Computed values

Al1 As4 B3 [#215] / GW (G0W0@PBEsol) / calculated lowest direct bandgap: 1.333 eV
Cd2 S1 Te2 Zn1 [#44], under biaxial strain of -2% in the (001) plane / PBEsol / calculated lowest direct bandgap: 0.557 eV
ordered ZnS0.75Se0.25 [#156], uniaxial [11-20] strain of +2% / HSE06@PBE / calculated lowest direct bandgap: 2.642 eV
Mg3 P2 [#164] / WC / calculated lowest direct bandgap: 1.762 eV [measured: Mg3 P2 (Ia-3): band gap 1.6 eV (approximate value)]
Cd2 Hf1 O6 Sn1 [#12] / LDA / calculated lowest direct bandgap: 1.990 eV
hexagonal La2O3 [#164], under biaxial strain of +2% in the (0001) plane / GW (G0W0@PBE) / calculated lowest direct bandgap: 5.267 eV [measured: La2O3 (C-form, Ia-3): optical gap 5.6 eV (film, onset of strong absorption, UV absorption edge)]
Al1 Cu1 La4 O8 [#12] / revPBE+D3(BJ) / calculated lowest direct bandgap: 0.391 eV
Al1 Cu2 In1 O4 [#12], +3% shear deformation between [001] and [010] / PBEsol / calculated lowest direct bandgap: 1.145 eV
B1 CsI, under biaxial strain of +3% in the (001) plane / HSE06@PBE / calculated lowest direct bandgap: 4.780 eV [measured: unstrained CsI (CsCl type, Pm-3m): band gap 6.1 eV]
ordered ZnS0.8Se0.2 [#119], under biaxial strain of -1.2% in the (001) plane / r2SCAN / calculated lowest direct bandgap: 2.438 eV
cubic LaAlO3 [Pm-3m], +3% biaxial strain in the (110) plane / HSE06@PBE / calculated lowest direct bandgap: 4.952 eV [measured: unstrained LaAlO3 (R-3c): band gap 5.6 eV (single crystal, optical measurement)]
Sc5Al2N7 [C2/m], -1% biaxial strain in the (001) plane / WC / calculated lowest direct bandgap: 1.191 eV
ordered Mg0.5Zn0.5O [#156] / PBE+D3(BJ) / calculated lowest direct bandgap: 1.777 eV [measured: Mg0.5Zn0.5O (alloy, P63mc): band gap 4.5 eV (film)]
O6 Sn1 Sr2 Ti1 [#25] / HSEsol / calculated lowest direct bandgap: 4.383 eV
C2 Sr1 [#15], at the lattice parameters of CaC2 / HSE06 / calculated lowest direct bandgap: 3.112 eV
Y2Sc2Al3N7 [R-3m] / PBEsol / calculated lowest direct bandgap: 1.227 eV